Computed values

According to PET-OMat-S (machine-learned potential), Cr4CoRh [F-43m] (1 + 1 superlattice) has a bulk modulus of 225 GPa.
At the PBEsol level, hexagonal EuAgAs [No. 194] shows a density of 8.329 g/cm³, a mean distance to the nearest neighbour of 2.793 Å, a lattice constant a of 4.466 Å, a lattice constant c of 7.728 Å and a mean distance from Ag to its 3 nearest neighbours of 2.578 Å. Experimentally, it has a density of 7.76 g/cm³ (Ni2In type, single crystal, X-ray density, X-ray diffraction) and a = 4.516, c = 8.107 Å.
At the r2SCAN level, WC-type MoC shows a density of states within about 0.4 eV of the Fermi level of 0.213 states/eV per atom.
At the HSEsol level, InBiSe2 [R-3m] shows a calculated band gap of 0.00 eV.
According to r2SCAN, tetragonal BaCo2Ga2 [No. 139] has a density of states within about 0.4 eV of the Fermi level of 0.652 states/eV per atom.
At the HSE06 level, tetragonal LaYAl2O6 [No. 123] (1 + 1 superlattice) shows a density of 6.062 g/cm³, a mean distance to the nearest neighbour of 2.006 Å, a lattice constant a of 3.727 Å, a lattice constant c of 7.451 Å, a mean distance from La to its 12 nearest neighbours of 2.660 Å and a mean distance from Y to its 12 nearest neighbours of 2.610 Å.
According to PET-MAD-S 1.6 (machine-learned potential), In4SeS [R-3m] (2 + 2 superlattice) has a shear modulus (Hill average) of 16.09 GPa, a Young's modulus (Hill average) of 39.80 GPa, an elastic constant C11 of 41.56 GPa, an elastic constant C12 of 13.63 GPa, an elastic constant C13 of 17.52 GPa and an elastic constant C33 of 47.49 GPa.
According to r2SCAN, orthorhombic ordered Cd0.5Hg0.5P2 [No. 22] has a density of 5.373 g/cm³, a mean distance to the nearest neighbour of 2.338 Å, a lattice constant a of 4.502 Å, a lattice constant b of 10.95 Å, a lattice constant c of 10.96 Å and a mean distance from P to its 4 nearest neighbours of 2.417 Å.